- ordered Sn₀.₃₇₅Si₀.₃₇₅Ge₀.₂₅ in No. 1: DFT (PBE) volume 24.1 Å³ per atom
- BiAgLi₂ in No. 216: r2SCAN meta-GGA volume 19.6 Å³ per atom; vs lab value: volume = 19.10 Å³/atom (diffraction)
- Ti4GaAl3 in Pmmm: r2SCAN meta-GGA volume 15.9 Å³ per atom
- ordered Sn₀.₅Si₀.₅O₂ in No. 65: rigid-ion Morse (force field) volume 10.1 Å³ per atom
- Nb₂CP MAX phase: PET-OMat-S (machine-learned potential) volume 13.8 Å³ per atom
- zinc blende Sn₀.₅Ge₀.₅: PW91 volume 30.1 Å³ per atom
- ErCsS₄ in No. 125: MACE-MPA-0 (machine-learned potential) (remark: not the ground state) volume 25.7 Å³ per atom
- Sn₂GeSi₉ in No. 157: r2SCAN meta-GGA volume 22.5 Å³ per atom
- zirconium orthogermanate (ZrGeO₄) in No. 14: DFT (PBEsol) volume 10.2 Å³ per atom; vs lab value: ZrGeO4 (I41/a): volume = 10.41 Å³/atom (diffraction)
- ordered W₀.₈₇₅Mo₀.₁₂₅ in No. 115: DFT-LDA volume 15.6 Å³ per atom
- L10 PtNi: PET-OMat-S (machine-learned potential) volume 13.3 Å³ per atom
- Al₂PN in No. 115: LAK volume 15.0 Å³ per atom
- HgCd₂F₆ in No. 71: PET-MAD-S 1.6 (machine-learned potential) volume 13.4 Å³ per atom
- ReO3-type scandium(III) fluoride: DFT (PBE) volume 16.8 Å³ per atom; vs lab value: volume = 16.15 Å³/atom (300 K, diffraction)
- orthorhombic platinum monosilicide: r2SCAN meta-GGA volume 15.1 Å³ per atom; vs lab value: volume = 14.79 Å³/atom (diffraction)
- SnSiGe₂O₈ in No. 2: r2SCAN meta-GGA volume 9.6 Å³ per atom
- Pb4Se3S in Pm-3m: PET-OMat-S (machine-learned potential) volume 29.3 Å³ per atom
- titanium (Ti) in No. 225: MEAM (force field) volume 17.6 Å³ per atom; vs lab value: Ti (P63/mmc): volume = 17.66 Å³/atom (diffraction)
- β-lanthanum metal: r2SCAN+SOC volume 37.2 Å³ per atom; vs lab value: volume = 37.30 Å³/atom (diffraction)
- AlInO₃ in No. 155: RPBE+D3 volume 10.9 Å³ per atom
- Fe₃Ta in No. 225: RPBE volume 13.2 Å³ per atom
- Al₂GaInP₃As in No. 25: PET-OMat-S (machine-learned potential) volume 22.8 Å³ per atom
- CoFe₂ in No. 69: SevenNet-0 (machine-learned potential) volume 11.0 Å³ per atom
- Rh₃Ni₂Y in No. 65: SevenNet-l3i5 (machine-learned potential) volume 16.0 Å³ per atom